orthorhombic InPdSrZn2 (space group Imm2) / r²SCAN / energy of formation: -0.45 eV per atom
rhombohedral BaCuGaPd (space group R3m) / PET-MAD-S 1.6 (machine-learned potential) / energy of formation: -0.50 eV per atom
tetragonal As2CsMg2Na (space group P4mm) / PET-OMat-S (machine-learned potential) / energy of formation: -0.62 eV per atom
rhombohedral CdMgO2 (space group R3m) / SOGGA / energy of formation: -1.74 eV per atom
monoclinic Ge4VW (space group C2/m) / HSE / energy of formation: -0.05 eV per atom
orthorhombic Ga2GeMgN4 (space group Pmm2) / PET-MAD-S 1.6 (machine-learned potential) / energy of formation: -0.64 eV per atom
trigonal CuHfN2 (space group P3m1) / RPA@r2SCAN / energy of formation: -0.61 eV per atom
tetragonal BiF4Na (space group P4/mmm) / SCAN / energy of formation: -2.69 eV per atom
rhombohedral HgS4TeZn4 (space group R3m) / optB88-vdW (remark: doubtful: it includes the strain energy of another functional's geometry) / energy of formation: -0.64 eV per atom
orthorhombic S3SeSr4 (space group Cmmm) / GGA-PBEsol / energy of formation: -2.15 eV per atom
monoclinic Br6F3Lu2Y (space group C2/m) / DFT-LDA (remark: doubtful: it includes the strain energy of another functional's geometry) / energy of formation: -2.85 eV per atom
Ga3AlPSb3 (space group R3m) / rev-vdW-DF2 (remark: doubtful: it includes the strain energy of another functional's geometry) / energy of formation: -0.16 eV per atom
monoclinic Al3S2Se2 (space group C2/m) / PET-OMat-S (machine-learned potential) / energy of formation: -0.79 eV per atom
Sn2SSe2Te (space group P3m1) / DFT-LDA / energy of formation: -0.29 eV per atom
rhombohedral Pd3S2Sn2 (space group R-3m) / r2SCAN+D3(BJ) / energy of formation: -0.48 eV per atom
monoclinic Ag2InMnO4 (space group C2/m) / N12 (remark: doubtful: it includes the strain energy of another functional's geometry) / energy of formation: -0.98 eV per atom
Ag2HgSiS4 (space group I-42m) / GGA-PBEsol / energy of formation: -0.36 eV per atom
tetragonal Ga5RhSc (space group P4/mmm) / GGA-PBEsol / energy of formation: -0.59 eV per atom
rhombohedral CdHg3Se2Te2 (space group R3m) / PBEsol+SOC (remark: doubtful: it includes the strain energy of another functional's geometry) / energy of formation: -0.24 eV per atom
LuNi2P2 (space group P-3m1) / GGA-PBEsol / energy of formation: -0.98 eV per atom
BaAu2O2 (space group I41/amd) / SCAN+rVV10 / energy of formation: -1.35 eV per atom
rhombohedral Co3GeSr2 (space group R-3m) / MACE-MPA-0 (machine-learned potential) / energy of formation: 0.12 eV per atom
γ-CuTi-type AgTi / mBEEF (remark: doubtful: it includes the strain energy of another functional's geometry) / energy of formation: -0.09 eV per atom [measured: formation enthalpy -0.01658 eV/atom (powder, direct synthesis calorimetry)]
tetragonal AuC2Cs (space group P4/mmm) / r²SCAN / energy of formation: 0.06 eV per atom